Calculated properties

DFT-PBEsol run on perovskite BaZrS₃ (remark: without LO-TO splitting) finished: maximum zone-center phonon frequency (no LO-TO splitting) = 363 1/cm
SevenNet-0 (machine-learned potential) run on hexagonal ZrNiSn [P6̄2m, #189] (remark: without LO-TO splitting) finished: maximum zone-center phonon frequency (no LO-TO splitting) = 195 1/cm
DFT-r2SCAN run on monoclinic ordered In₀.₃₇₅Al₀.₆₂₅N [Pm, #6], with the lattice vectors of Ga₃Al₅N₈ (remark: without LO-TO splitting) finished: maximum zone-center phonon frequency (no LO-TO splitting) = 925 1/cm
GFN1-xTB (tight binding) run on rhombohedral B₂NP [R3m, #160], (0001) biaxial strain, ε = +2% (remark: without LO-TO splitting) finished: maximum zone-center phonon frequency (no LO-TO splitting) = 943 1/cm
MACE-MPA-0 (machine-learned potential) run on RhCuAl [Fmmm] (remark: without LO-TO splitting) finished: maximum zone-center phonon frequency (no LO-TO splitting) = 347 1/cm
DFT-PBEsol run on tetragonal PbSnO₃ [P4mm, #99], with the lattice vectors of PbTiO₃ (remark: doubtful; without LO-TO splitting) finished: maximum zone-center phonon frequency (no LO-TO splitting) = 798 1/cm
DFT (LDA) run on RbBr [Pm-3m], +1% biaxial strain in the (001) plane (remark: without LO-TO splitting) finished: maximum zone-center phonon frequency (no LO-TO splitting) = 85 1/cm [measured: RbBr (Fm-3m): highest zone-centre phonon 88 cm⁻¹ (film, far-infrared transmission)]
rigid-ion Morse (force field) run on trigonal GeTi₃O₈ [P312, #149] (remark: doubtful; without LO-TO splitting) finished: maximum zone-center phonon frequency (no LO-TO splitting) = 1014 1/cm
SevenNet-l3i5 (machine-learned potential) run on orthorhombic Sr₂TiPbO₆ [Amm2, #38] (remark: without LO-TO splitting) finished: maximum zone-center phonon frequency (no LO-TO splitting) = 701 1/cm
SevenNet-l3i5 (machine-learned potential) run on orthorhombic ordered PbGe₀.₅Si₀.₅O₄ [Cmm2, #35], with the lattice vectors of Sn₂GeSiO₈ (remark: without LO-TO splitting) finished: maximum zone-center phonon frequency (no LO-TO splitting) = 795 1/cm
DFT-PBEsol run on γ-Li₃BN₂ (remark: without LO-TO splitting) finished: maximum zone-center phonon frequency (no LO-TO splitting) = 1726 1/cm
PET-OMat-S (machine-learned potential) run on tetragonal ordered Cd₀.₂Mg₀.₈O [I4̄m2, #119] (remark: without LO-TO splitting) finished: maximum zone-center phonon frequency (no LO-TO splitting) = 626 1/cm